First-principles data

When Sc2GaAlN4 (P2/m) (+1% uniaxial strain along [100]) is calculated with hybrid DFT (HSE06), the theoretical energy gap is 2.3 eV.

We ran hybrid DFT (HSE06) on monoclinic sodium antimonite (C2/c) and found that its theoretical energy gap is 2.3 eV.

When triclinic Mg2 S1 Se4 Te1 Zn4 (P1) is calculated with AM05, the theoretical energy gap is 1.7 eV.

When tetragonal Li1 Na1 O4 Te1 (I-4) is calculated with hybrid DFT (HSE06), the theoretical energy gap is 4.8 eV.

We ran mTASK on Cs2HfBr5I (I4mm) and found that its theoretical energy gap is 4.1 eV.

We ran revTPSS on hexagonal magnesium zinc oxide Mg2ZnO3 (P-6m2) ((0001) biaxial strain, ε = +2%) and found that its theoretical energy gap is 1.7 eV.

We ran r2SCAN+SOC on cubic radium lanthanum molybdenum oxide Ra2LaMoO6 (Fm-3m) and found that its theoretical energy gap is 0.0 eV.

When RhCu2Zn4 (I4/mmm) is calculated with AM05, the theoretical energy gap is 0.0 eV.

We ran HISS on triclinic Cl4 Pd1 Pt1 S4 (P-1) and found that its theoretical energy gap is 0.6 eV.

When monoclinic titanium manganese germanide Ti7MnGe4 (C2/m) ((001) biaxial strain, ε = +0.8%) is calculated with DFT (r2SCAN), the theoretical energy gap is 0.0 eV.

When rhombohedral magnesium scandium hafnium oxide MgSc2HfO6 (R3) is calculated with DFT (LDA), the theoretical energy gap is 4.5 eV.

We ran vdW-DF3-opt2 on AuAgSn (Imm2) and found that its theoretical energy gap is 0.0 eV.

We ran SCAN+rVV10 on hexagonal intermetallic AuPd (P-6m2) and found that its theoretical energy gap is 0.0 eV.

We ran hybrid DFT (HSE06) on cubic hafnium zirconium nitride HfZr3N (Pm-3m) and found that its theoretical energy gap is 0.0 eV.

When tetragonal cesium beryllium phosphide CsBe4P3 (P4/mmm) is calculated with hybrid DFT (HSE06), the theoretical energy gap is 1.5 eV.

We ran GW (G₀W₀@r2SCAN) on Al3PAsSb (C222) (-3% uniaxial strain along [010], other dimensions held) and found that its theoretical energy gap is 1.6 eV.

When hexagonal intermetallic HfGa2 (P6/mmm) is calculated with DFT (LDA), the theoretical energy gap is 0.0 eV.

We ran GFN1-xTB (tight binding) on monoclinic silver lead chloride Ag2PbCl4 (C2/m) and found that its theoretical energy gap is 3.0 eV.

When trigonal zirconium tin platinum sulfide ZrSnPtS6 (P3m1) is calculated with DD-r2SCANH, the theoretical energy gap is 1.4 eV.

When Ti2SnGeO8 (Cmmm) (on the lattice of Hf2SnGeO8) is calculated with GW (G₀W₀@r2SCAN), the theoretical energy gap is 2.7 eV.

We ran DFT (LDA) on tetragonal ordered In0.8Al0.2P (I-4m2) and found that its theoretical energy gap is 0.8 eV. Experiment gives In0.8Al0.2P (P63mc) a band gap of 1.8 eV (nanostructure, 300 K, broad cathodoluminescence peak assigned to the shell).

We ran hybrid DFT (HSE06) on tetragonal titanium niobium nitride TiNb2N (P4/nmm) (lattice parameters set to HfNb2N values) and found that its theoretical energy gap is 0.0 eV.

When Heusler ScAg2In is calculated with hybrid DFT (HSE06), the theoretical energy gap is 0.0 eV.

We ran WC on rhombohedral ordered In0.5Ga0.5As0.25P0.75 (R3m) (at a pressure of 1 GPa) and found that its theoretical energy gap is 0.0 eV.